When LaScAs2O8 [I-4m2, no. 119] is calculated with LDA, the theoretical bandgap is 3.22 eV.

When the (10-10) facet of titanium(II) selenide [P63/mmc, no. 194] (8.7 Å thick film) is calculated with rev-vdW-DF2, the near-Fermi-level density of states (DOS, window half-width ≈ 0.2 eV) is 1.221 states/eV per atom.

When a Ge-for-Al substitution (Ge_Al) (site 7 of 8) in Al8Se5S3 [Pm, no. 6] (1 out of 16) is calculated with MACE-MPA-0 (machine-learned potential) (remark: doubtful: it includes the strain energy of another functional's geometry), the substitution energy is 1.16 eV.

We ran GLLB-SC on WSeTe [P-3m1, no. 164] and found that its hole conductivity effective mass (directional harmonic mean) is 1.131 m_0.

We ran GGA-PBE on the (11-20) surface of InAlO3 [R3c] (5.2 Å film) and found that its surface energy σ is 1.09 J m-2.

We ran GGA-PBE on titanium mononitride and found that its near-Fermi-level density of states (DOS, window half-width ≈ 0.2 eV) is 0.407 states/eV per atom and its avg. Fermi velocity v_F is 7.254 10⁵ m/s.

We ran HSE06@PBE on the (100) facet of CsAuBr3 perovskite [I4/mmm, no. 139] (15.9 Å thick film) and found that its VBM depth below vacuum is 6.75 eV.

When BiScSTe2 [R3m, no. 160] is calculated with r²SCAN+rVV10, the V/N is 28.7 Å^3/atom.

When CuHgSBr [Pmma, no. 51] is calculated with GGA-PBE, the theoretical largest energy gap near the Fermi level is 0.442 eV and the theoretical HOMO-LUMO energy gap ΔE_HL is 0.442 eV.

When the (110) surface of SrCd [Pm-3m] (8.4 Å film) is calculated with r²SCAN, the near-Fermi-level density of states (DOS, window half-width ≈ 0.2 eV) is 0.923 states/eV per atom.

Experiment gives bulk C (diamond, Fd-3m) a band gap of 5.5 eV. When the (111) facet of carbon [Fd-3m, no. 227] (H-passivated thin film, t = 12.4 Å) is calculated with GGA-PBE, the theoretical bandgap is 2.72 eV.

When RhAl3 [P4/mmm, no. 123] is calculated with r²SCAN (remark: doubtful: it includes the strain energy of another functional's geometry), the ΔE_f is -0.53 eV/atom.

When Ga6P5N [P31m, no. 157] is calculated with GGA-PBEsol, the hole conductivity effective mass (directional harmonic mean) is 0.264 m_0, the Hill shear modulus is 56.78 GPa, the Young's modulus (Voigt–Reuss–Hill average) is 142.1 GPa, the maximum zone-centre vibrational frequency of the computational cell is 548.1 cm-1, the energy relative to the composition-weighted average of GaN and GaP in their P63mc forms is 63.09 meV per atom and the Poisson's ratio ν_H in the Hill approximation is 0.251.

When a neutral Be-site vacancy (V_Be) (site 3 of 3) in Cd3Be3S5Se [P3m1, no. 156] (36-atom cell, chemical potentials of the pure elements) is calculated with WC (remark: doubtful: it includes the strain energy of another functional's geometry), the defect formation enthalpy ΔH_f is 3.89 eV.

We ran r²SCAN+D3(BJ) on a neutral Mg-site vacancy (V_Mg) in S-MgCuAl2 (32-atom supercell) and found that its near-Fermi-level density of states (DOS, window half-width ≈ 0.4 eV) is 0.273 states/eV per atom.

When the (100) surface of Ca2Au2Pb [P4/mbm] (11.9 Å film) is calculated with r²SCAN (remark: doubtful), the near-Fermi-level density of states (DOS, window half-width ≈ 0.2 eV) is 0.465 states/eV per atom.

When CoNiIn2 [P4/mmm, no. 123] is calculated with LDA, the V/N is 14.3 Å^3/atom.

When HfGeO4 [C2/m] is calculated with r²SCAN (remark: doubtful), the hole conductivity effective mass (directional harmonic mean) is 2.384 m_0.

We ran LDA on BaSrZr2O6 [P4/mmm, no. 123] and found that its ΔE_f is -3.67 eV/atom.

In experiments on CdTe (F-43m), the volume is 34.01 Å³/atom (diffraction). We ran LDA on cadmium(II) telluride and found that its V/N is 33.2 Å^3/atom.

When As substituting for Te in HgZnSeTe [Pmm2] (1 in 8) is calculated with GGA-PBE (remark: doubtful), the cell length a is 4.283 Å and the c is 6.273 Å.

When RuPdSi4 [R-3m] is calculated with GGA-PBE, the ΔE_f is -0.26 eV/atom.

When N substituting for O (site 2 of 5) in GeSiO4 [C2] (1 in 24) is calculated with PBE0@PBE, the theoretical HOMO-LUMO energy gap ΔE_HL is 3.621 eV, the total spin moment per cell is 1 Bohr magnetons and the highest spin moment of any atom is 0.286 Bohr magnetons.

We ran MACE-MPA-0 (machine-learned potential) on Zr2Ti2NbN5 [C2/m, no. 12] and found that its softest optical mode frequency at q = 0 (negative if unstable) is 99.17 cm-1.

We ran GGA-PBE on the (100) facet of epsilon-Ag3Sn [Pmmn, no. 59] (12.2 Å thick film) and found that its surface energy σ is 0.56 J m-2.

We ran r²SCAN+D3(BJ) on BiSbTe3 [R-3m, no. 166] and found that its theoretical minimum direct band gap is 0.247 eV.

When neutral O in an interstitial position (O_i) in TaNbCN [R3m, no. 160] (28-atom supercell) is calculated with GGA-PBE, the near-Fermi-level density of states (DOS, window half-width ≈ 0.4 eV) is 0.307 states/eV per atom.

When Li2Pd2PtSN8 [C2/m, no. 12] is calculated with RPBE (remark: doubtful: it includes the strain energy of another functional's geometry), the ΔE_f is 0.91 eV/atom.

When a Ge-for-Ga substitution (Ge_Ga) in CuPt-ordered GaAlAs2 (1 out of 7) is calculated with SCAN (remark: doubtful: it includes the strain energy of another functional's geometry), the substitution energy is 1.59 eV.

We ran MACE-MPA-0+D3(BJ) (machine-learned potential) on a S-for-Se substitution (S_Se) in 1T-tin(IV) selenide [P-3m1, no. 164] (1 out of 18) and found that its substitution energy is -0.18 eV.

When Ru substituting for Pt (next to 5 Al, 3 Cu and 3 Pt) in Pt2CuAl2 [P3m1] (1 in 12) is calculated with LAK, the near-Fermi-level density of states (DOS, window half-width ≈ 0.4 eV) is 0.423 states/eV per atom.

We ran r²SCAN on FeNi2B3 [C2/m, no. 12] and found that its near-Fermi-level density of states (DOS, window half-width ≈ 0.4 eV) is 0.398 states/eV per atom, its electron spin polarization in an energy window around E_F is -22.55 % and its highest spin moment of any atom is 1.464 Bohr magnetons.